First-principles data

At the HSE06 level, ordered Al2CSe0.5S0.5 [I-4] shows a V/N of 15.8 Å^3/atom.
According to r²SCAN+rVV10, AuBr2 [C2/m] has a V/N of 28.5 Å^3/atom.
At the r2SCAN level, RbAgO2 [Cmcm] shows a V/N of 21.2 Å^3/atom.
At the r2SCAN level, Cs2LiIr(CN)6 [Fm-3m] shows a V/N of 19.2 Å^3/atom. Measurements on it find a volume of 19.25 Å³/atom (diffraction).
At the r2SCAN level, Sr4PdO6 [R-3c] shows a V/N of 14.8 Å^3/atom.
At the r2SCAN level, ThRe2SiC [Pnma] (without spin polarization) shows a V/N of 16.3 Å^3/atom.
At the r2SCAN level, Heusler ScPd2Al [Fm-3m] shows a V/N of 15.9 Å^3/atom.
According to HSEsol, barium tritelluride [P-421m] has a V/N of 33.9 Å^3/atom.
According to r²SCAN+U, manganese(II) metasilicate clinopyroxene has a V/N of 11.5 Å^3/atom. When it is measured, the volume is 11.39 Å³/atom (diffraction).
According to PBE0, Sc4In2O9 [P-3c1] has a V/N of 12.0 Å^3/atom.
At the r2SCAN level, LuHgPb [Cmmm] shows a V/N of 25.2 Å^3/atom.
At the r²SCAN+rVV10 level, SrTh2Te5 [I4/mcm] shows a V/N of 33.1 Å^3/atom.
According to r2SCAN, CaAl2Si6O16 [P1] has a V/N of 14.1 Å^3/atom.
According to r2SCAN, TbPdSb2 [P4/nmm] has a V/N of 23.5 Å^3/atom.
According to r2SCAN, Gd2Ru2O7 [Fd-3m] has a V/N of 12.2 Å^3/atom.
At the vdW-DF-cx level, Bi4Sb3Te [Pm] shows a V/N of 32.1 Å^3/atom.